{"formula": "monoclinic ordered Ge0.5Si0.5O2", "sg": "No. 4", "case": "-1.5% (001) biaxial strain, out-of-plane dimension fixed", "xc": "HSE06@PBE", "calculated band gap [eV]": 6.11}
{"formula": "hexagonal TiCo6Si6", "sg": "No. 191", "xc": "SevenNet-l3i5 (machine-learned potential)", "shear modulus (Hill average) [GPa]": 88.44, "Young's modulus (Hill average) [GPa]": 233.0, "elastic constant C11 [GPa]": 289.0, "elastic constant C12 [GPa]": 130.2, "elastic constant C13 [GPa]": 160.0, "elastic constant C33 [GPa]": 510.8}
{"formula": "monoclinic FeAsS", "sg": "No. 14", "case": "+2% (100) biaxial strain, out-of-plane dimension fixed", "xc": "PBEsol", "hole mass (harmonic mean over directions) [m_e]": 1.670, "mean in-plane stress, positive in tension [GPa]": 8.105}
{"formula": "tetragonal PbHfO2S", "sg": "No. 123", "xc": "HSE06", "calculated band gap [eV]": 2.17}
{"formula": "TiNbGe4", "sg": "F222", "case": "at 20 GPa", "xc": "PBE", "calculated band gap [eV]": 0.00}
{"formula": "Au5As", "sg": "R32", "xc": "PBEsol", "density of states at the Fermi level [states/eV per atom]": 0.309}
{"formula": "tetragonal Na5PF2", "sg": "No. 123", "xc": "PBE+D4", "density of states within about 0.2 eV of the Fermi level [states/eV per atom]": 0.062}
{"formula": "monoclinic ordered Mg0.25Cd0.25Zn0.5O", "sg": "No. 6", "xc": "MACE-MPA-0 (machine-learned potential)", "volume [Å³ per atom]": 14.1}
{"formula": "In5NP2As2", "sg": "R3m", "xc": "PBEsol", "volume [Å³ per atom]": 24.4}
{"formula": "monoclinic ordered W0.75Mo0.25Si2", "sg": "No. 10", "case": "(010) biaxial strain, ε = -3%", "xc": "r2SCAN", "longest distance from Mo to its first shell of neighbours [Å]": 2.615, "strain normal to the (010) plane [%]": 1.024}
{"formula": "trigonal In2AlP3", "sg": "No. 156", "case": "in the In2AlAs3 lattice", "xc": "PBEsol", "hole mass (harmonic mean over directions) [m_e]": 0.128, "shear modulus (Hill average) [GPa]": 33.83, "Young's modulus (Hill average) [GPa]": 80.32, "elastic constant C11 [GPa]": 92.44, "elastic constant C12 [GPa]": 20.83}
{"formula": "rhombohedral ordered Mg0.5Zn0.5SnO3", "sg": "No. 146", "xc": "rigid-ion Morse (force field)", "elastic constant C44 [GPa]": 47.22, "Poisson's ratio (Hill average)": 0.312, "longitudinal speed of sound in a polycrystal [km/s]": 6.159, "transverse speed of sound in a polycrystal [km/s]": 3.222, "elastic Debye temperature [K]": 477.7}
{"formula": "PbSiGe2", "sg": "P-4m2", "xc": "PBEsol", "formation energy [eV per atom]": 0.22}
{"formula": "tetragonal AgCuIn2", "sg": "No. 99", "xc": "MS2", "density of states within about 0.2 eV of the Fermi level [states/eV per atom]": 0.392}
{"formula": "rhombohedral MgY4ScFe2", "sg": "No. 166", "xc": "optB88-vdW", "remark": "doubtful: it includes the strain energy of another functional's geometry", "formation energy [eV per atom]": 0.19}
{"formula": "GdN", "sg": "Fm-3m", "xc": "r2SCAN", "volume [Å³ per atom]": 15.4, "expt.": "volume = 15.62 Å³/atom (diffraction)"}
{"formula": "tetragonal Pb2F2ClBr", "sg": "No. 99", "xc": "PBE", "elastic Debye temperature [K]": 167.5}
{"formula": "GdB3C3", "sg": "R3m", "xc": "r2SCAN", "calculated band gap [eV]": 0.53}
{"formula": "B2 AlRh", "case": "in the FeRh lattice", "xc": "PBEsol", "remark": "doubtful", "density of states within about 0.2 eV of the Fermi level [states/eV per atom]": 0.271, "mean Fermi velocity [10⁵ m/s]": 5.700}
{"formula": "MgGeSn4O6", "sg": "P4mm", "case": "at 6 GPa", "xc": "LDA", "remark": "doubtful: the gap is so narrow that the bands may be crossed or inverted", "calculated smallest direct gap [eV]": 1.252}
{"formula": "GaB2PAs2", "sg": "P3m1", "xc": "HSE06", "calculated band gap [eV]": 1.32}
{"formula": "monoclinic Ga4Al4N7Sb", "sg": "No. 8", "xc": "PBEsol", "volume [Å³ per atom]": 12.5}
{"formula": "orthorhombic PdAuSn8", "sg": "No. 21", "xc": "r2SCAN", "remark": "doubtful", "density of states within about 0.2 eV of the Fermi level [states/eV per atom]": 0.401}
{"formula": "Ta3WS8", "sg": "Imm2", "xc": "LDA", "remark": "doubtful: it includes the strain energy of another functional's geometry", "formation energy [eV per atom]": -1.23}
{"formula": "monoclinic Pb2BiAsS6", "sg": "No. 12", "xc": "PBE", "formation energy [eV per atom]": -0.11}
{"formula": "wurtzite MgTe", "case": "(0001) biaxial strain, ε = -2.4%", "xc": "r2SCAN+D3(BJ)", "calculated smallest direct gap [eV]": 3.205, "expt.": "unstrained MgTe (β, wurtzite, P63mc): band gap = 3.49 eV (direct)"}
{"formula": "tetragonal RbTlO", "sg": "No. 129", "xc": "r2SCAN", "remark": "doubtful", "electron effective mass [electron masses]": 0.64}
{"formula": "monoclinic TiPt2NiSi4", "sg": "No. 6", "xc": "PET-OMat-S (machine-learned potential)", "volume [Å³ per atom]": 14.7}
{"formula": "monoclinic ordered In0.5Al0.5BSb2", "sg": "No. 8", "case": "(001) biaxial strain, ε = -1%", "xc": "PBE", "density of states within about 0.2 eV of the Fermi level [states/eV per atom]": 0.121}
{"formula": "cubic ordered Sr0.5Ca0.5Hf0.5Ti0.5O3", "sg": "No. 216", "case": "in the SrCaHfZrO6 lattice", "xc": "r2SCAN", "remark": "doubtful", "hole mass (harmonic mean over directions) [m_e]": 1.294}
{"formula": "monoclinic In5AlSb6", "sg": "No. 8", "xc": "PET-OMat-S (machine-learned potential)", "lowest optical phonon at the zone centre (negative if imaginary) [cm⁻¹]": 24.47}
{"formula": "monoclinic Cs2AgCuO2", "sg": "No. 12", "xc": "PBEsol", "hole mass (harmonic mean over directions) [m_e]": 0.755, "shear modulus (Hill average) [GPa]": 5.87, "Young's modulus (Hill average) [GPa]": 16.16, "Poisson's ratio (Hill average)": 0.377, "longitudinal speed of sound in a polycrystal [km/s]": 2.498}